r2SCAN gives Al5O8 in P63mc a ρ of 3.67 g/cm3, an energy relative to competing phases of 111 meV atom⁻¹, an E_coh per atom of 6.20 eV atom⁻¹ and a DOS at EF of 0.34 per eV per atom. r2SCAN gives the (101) surface of TlAgMgHgS4 in I-4 a surface energy γ of 0.44 J/m². r2SCAN predicts that FeAl2B2 in P4/mbm has a ρ of 4.58 g/cm3, an energy relative to competing phases of 68 meV atom⁻¹, an E_coh per atom of 4.97 eV atom⁻¹ and a DOS at EF of 0.30 per eV per atom. r2SCAN predicts that Ag2In8Sb4As3Te3 in C2 has an enthalpy of formation of -0.26 eV atom⁻¹. r2SCAN gives Zr2O(AsO4)2 in Cmce a magnetic moment per atom of 0.00 μB per atom. r2SCAN predicts that Al3Cr4TiO12 in R3 has an average volume per atom of 9.3 A^3/atom. PBEsol gives Lu3AgCu2S6 in P31m a ρ of 6.70 g/cm3 and an energy relative to competing phases of 14 meV atom⁻¹. PBEsol gives Zr3Pd2N2 in R-3m a shear modulus of 54 GPa and a modulus of elasticity in tension of 149 GPa. r2SCAN+rVV10 predicts that CaLaTe2 in P4/mmm has a magnetic moment per atom of 0.00 μB per atom. r2SCAN+U with 4 eV on Ti gives the (132) surface plane of TiV19O20 in P-1 (on: cation, u: Ti 4) a H2O adsorption energy (ΔE_ads) at a cationic metal or metalloid center of -0.74 eV. When ZnI2 (I41/acd) is measured, the formation enthalpy is -208 kJ/mol (298 K). r2SCAN gives ZnI2 (zinc iodide) in P1 an enthalpy of formation of -0.67 eV atom⁻¹. r2SCAN predicts that RhPt2P6 in Pbca has an enthalpy of formation of -0.72 eV atom⁻¹. PBEsol predicts that La2SnSb2Te3 in P4/nmm has a B0 of 57 GPa. r2SCAN predicts that Dy2NiSi6 in Cmce has a B0 of 116 GPa. r2SCAN gives NaGaTe2 in P1 (no spin) an average volume per atom of 33.0 A^3/atom. r2SCAN predicts that TiTaIr2 in P4/mmm (remark: the magnetic order is undecided) has a magnetic moment per atom of 0.00 μB per atom. r2SCAN predicts that interstitial H in Ir8Zn4GaSi3 in P4/mmm has a single-atom hydrogen binding energy in the host of -0.43 eV, a volume occupied by a single inserted H atom of 3.8 Å³ and a H-induced change in net cell magnetic moment (one atom added) of 0.00 μB. r2SCAN+rVV10 gives Ca6Bi2S9 in Cmcm a shear modulus of 30 GPa and a modulus of elasticity in tension of 78 GPa. r2SCAN+rVV10 predicts that Hf2PS2 in R-3m has an enthalpy of formation of -1.63 eV atom⁻¹. r2SCAN gives Sr2Al8C7 in R-3m a ρ of 3.57 g/cm3, an energy relative to competing phases of 22 meV atom⁻¹ and an E_coh per atom of 5.24 eV atom⁻¹. a fit to the RPA's screening (on r2SCAN's bands) predicts that Na2ScInSe4 in P2/m has an inverse screening length of 1.19 Å⁻¹. HSE06 predicts that rock-salt cobalt(II) oxide has a theoretical minimum direct band gap of 4.22 eV. HSE06 gives BaSiO3 (barium metasilicate) in Pnma a theoretical energy band gap of 5.32 eV. r2SCAN+rVV10 predicts that Li4Hg16Cd13Mn2Se32 in Cmm2 has a shear modulus of 13 GPa and a modulus of elasticity in tension of 35 GPa. r2SCAN gives Hf6Pd4Pt4Al3Sn3 in P-4m2 a shear modulus of 52 GPa and a modulus of elasticity in tension of 140 GPa. r2SCANh gives Mg7Be8InS16 in P1 a theoretical energy band gap of 1.50 eV. r2SCAN+rVV10 predicts that ThSbF in I41md has a shear modulus of 53 GPa and a modulus of elasticity in tension of 136 GPa. r2SCAN+rVV10 predicts that Cs2La3BiTe4 in Cmmm has an enthalpy of formation of -1.62 eV atom⁻¹. r2SCAN gives Sc3Hf4NbN8 in P4/mmm a magnetic moment per atom of 0.00 μB per atom. r2SCAN predicts that the (113) surface plane of ThRu2P2 in Pnma has a surface energy γ of 1.63 J/m². r2SCAN predicts that Y2AlSi in P21/m has an average volume per atom of 23.5 A^3/atom. In the lab, SrRh2B2 (Fddd) shows a volume of 15.02 Å³/atom (diffraction). r2SCAN predicts that SrRh2B2 in Fddd has an average volume per atom of 15.1 A^3/atom.